Simulation summary

## Ba₂LaSbO₆ (R-3)
PBE results
volume: 16.5 Å³/atom

## Bi₃As₅ (R3m)
PBEsol results
volume: 26.2 Å³/atom

## AgCuAl (P3m1), [0001] axis strained uniaxially by +1.2%
PET-OMAD-S (machine-learned potential) results
volume: 14.7 Å³/atom

## ZrTi₅N₆ (C2/m)
SevenNet-0 (machine-learned potential) results
volume: 10.0 Å³/atom

## ordered In₀.₅Ga₀.₅S₀.₅Se₀.₅ (P3m1), under biaxial strain of +1.2% in the (0001) plane
PBE+D3(BJ) results
volume: 25.6 Å³/atom

## YSc₄InN₆ (Cm)
PET-OMAD-S+D3(BJ) (machine-learned potential) results
volume: 11.6 Å³/atom

## Ga5P2As2Sb (I-4m2), +2.4% biaxial strain in the (001) plane
PET-OMAD-S (machine-learned potential) results
volume: 23.2 Å³/atom

## PdNi₉Al₂ (P4/mmm)
PBE results
volume: 11.5 Å³/atom

## TiAg (P4/nmm)
LDA results
volume: 15.9 Å³/atom
expt.: TiAg (P4/mmm): volume = 17.17 Å³/atom (diffraction)

## ordered PbS₀.₅Se₀.₅ (P4/nmm), [001] axis strained uniaxially by -1.6%
PBEsol results
volume: 26.7 Å³/atom

## ReMoO₆ (P42₁2)
PBEsol results
volume: 13.5 Å³/atom

## ordered In₀.₂Ga₀.₄Al₀.₄As (I-4m2), under biaxial strain of +1% in the (001) plane
revPBE results
volume: 26.0 Å³/atom

## GaAlNAs (Pmm2), under biaxial strain of +2.25% in the (001) plane
PET-OMat-S (machine-learned potential) results
volume: 16.9 Å³/atom

## MgSnN₂ (magnesium tin nitride) (P3m1), under biaxial strain of -3% in the (0001) plane
r2SCAN+D3(BJ) results
volume: 13.3 Å³/atom

## Sr₂HfRuO₆ (P4/mmm)
LDA results
remark: doubtful
volume: 12.4 Å³/atom

## AlB₃N₄ (Imm2)
optB88-vdW results
volume: 10.5 Å³/atom

## Hf₂WVO₈ (C2/m)
MACE-MPA-0 (machine-learned potential) results
volume: 12.3 Å³/atom

## orthorhombic silicon diselenide, under biaxial strain of +1% in the (100) plane
LDA results
volume: 26.7 Å³/atom
expt.: unstrained SiSe2 (Ibam): volume = 28.28 Å³/atom (diffraction)

## Cu₉In₂Sn (P-3m1)
PET-OMat-S (machine-learned potential) results
volume: 14.4 Å³/atom

## HfVMo₂N₄ (Pmm2)
r2SCAN results
volume: 10.0 Å³/atom

## Ru₂CoPdSi₈ (R-3m)
PBEsol results
volume: 14.6 Å³/atom

## ZrZnSi (P-62m)
MACE-MPA-0 (machine-learned potential) results
volume: 16.8 Å³/atom

## CoZnTe₂ (P3m1), under biaxial strain of +0.75% in the (11-20) plane
MACE-MPA-0 (machine-learned potential) results
volume: 26.9 Å³/atom

## La₂RuAlO₆ (P4/mmm)
CHGNet 0.3.0 (machine-learned potential) results
volume: 11.9 Å³/atom

## Ba6ZrSnO2 (P4/mmm), +1% uniaxial strain along [001]
PET-MAD-S 1.6 (machine-learned potential) results
volume: 33.4 Å³/atom

## WNb₂ (P-3m1)
PET-OMat-S (machine-learned potential) results
volume: 17.5 Å³/atom

## Ag2CuSn (P3m1), at 5 GPa
r2SCAN results
volume: 17.2 Å³/atom

## wurtzite indium antimonide (P6₃mc), under biaxial strain of +1% in the (0001) plane
PET-OMAD-S (machine-learned potential) results
volume: 35.1 Å³/atom
expt.: unstrained InSb (F-43m): volume = 34.12 Å³/atom (diffraction)

## ZnSnO₃ (zinc metastannate) (R3c), [0001] axis strained uniaxially by +0.75%
PET-OMAD-S (machine-learned potential) results
volume: 11.3 Å³/atom

## KYS2 (R-3m), +1% uniaxial strain along [11-20]
WC results
volume: 25.3 Å³/atom
expt.: unstrained KYS2 (R-3m): volume = 25.54 Å³/atom (293 K, diffraction)

## Mg5S3SeTe (R3m)
PBE results
volume: 26.4 Å³/atom

## YScInN3 (P3m1), +1.6% biaxial strain in the (10-10) plane
PET-OMat-S (machine-learned potential) results
volume: 13.4 Å³/atom